DFT results

| compound | symmetry | case | theory | remark | calculated band gap [eV] | experiment |
|---|---|---|---|---|---|---|
| Zn4S2SeTe | Pm | -2.4% biaxial strain in the (001) plane, other dimensions held | HISS | - | 2.07 | - |
| 21H-SiC | P3m1, no. 156 | +1.5% biaxial strain in the (0001) plane | DD-RSH-CAM | - | 2.67 | unstrained SiC (phase not stated): band gap = 2.99 eV (indirect) |
| hexagonal LiO | P63/mmc | - | GW (G0W0 from HSE06) | - | 6.72 | optical gap = 3.0 eV (powder, 295 K, UV/Vis diffuse reflectance) |
| Al2SrS4 | I422, no. 97 | on the lattice of BaAl2S4 | HSE12s | - | 4.70 | - |
| In2TlRbICl3 | Pm, no. 6 | - | HSE12 | - | 2.94 | - |
| InZnScY | P-43m, no. 215 | - | DFT-HSE06 | - | 0.00 | - |
| PtB2SiO6 | R-3 | - | AM05 | - | 0.00 | - |
| Al2In4P5As | P3m1, no. 156 | -0.8% biaxial strain in the (0001) plane | TPSS | - | 0.92 | - |
| HfMgO3 | P4mm, no. 99 | - | DFT-HSE06 | - | 3.51 | - |
| AsP3 | R3m | -1.5% biaxial strain in the (0001) plane | HSE06+D3(BJ) | - | 0.00 | - |
| InLaSe2 | R3m, no. 160 | - | DFT-PBEsol | - | 0.95 | - |
| PbSr2S3 | Immm, no. 71 | - | GW (G0W0 from HSE06) | - | 3.24 | - |
| Zn3MgSe2Te2 | Pmm2, no. 25 | - | r²SCANh | - | 2.29 | - |
| ZrMgNa2SeS3 | C2/m, no. 12 | C2/m order with 50% unlike pairs | DFT-HSE06 | - | 1.90 | - |
| NpGe3 | P4/mmm, no. 123 | - | DFT-PBEsol | - | 0.00 | - |
| Ni4La2Sb2CN | C2/m, no. 12 | - | DFT-HSE06 | - | 0.00 | - |
| ScGaN2 | P-3m1, no. 164 | - | r²SCAN+D3(BJ) | - | 2.42 | - |
| BeMnSe2 | P-4m2, no. 115 | spins 120° spiral | DFT-HSE06 | - | 2.90 | - |
| Ta3N5 | Cmcm | -3% uniaxial strain along [001] | DFT-HSE06 | - | 2.24 | - |
| ZnSnPb2S4 | Pm, no. 6 | at 8 GPa | DFT-PBEsol | doubtful: the gap is so narrow that the bands may be crossed or inverted | 0.13 | - |
| BiScIn | P4/nmm, no. 129 | - | DFT-HSE06 | - | 0.00 | - |
| TiVMn2S8 | P-1 | P-1 order with 67% unlike pairs | DFT-HSE06 | - | 0.00 | - |
| C4Br6 | C2/m, no. 12 | - | HSE06+D3(BJ) | - | 4.45 | - |
| CoCs5SeO2 | P4/mmm, no. 123 | - | GW (G0W0 from HSE06) | - | 1.40 | - |
| C2H4N2O2 | P21/c, no. 14 | at 1.5 GPa | HSE06+D3 | - | 4.86 | - |
| GaCoGe | Pnma, no. 62 | - | DFT-r2SCAN | - | 0.00 | - |
| Cu2InAlSe4 | Fmm2 | - | DFT-HSE06 | - | 1.21 | - |
| PdPt3Se8 | C2/m, no. 12 | - | HSE06+D3(BJ) | - | 0.30 | - |
| Ag2Cu2Rh3 | I4mm, no. 107 | - | PBEsol+DMFT | - | 0.00 | - |
| Pt6ZnMg | Fm-3m, no. 225 | -2.4% biaxial strain in the (111) plane | HISS | - | 0.00 | - |
| IrYGe2 | Cmcm, no. 63 | - | rMS-RPBEl | - | 0.00 | - |
| Ti3WHfC5 | R3m, no. 160 | at 6 GPa | LAK | - | 0.00 | - |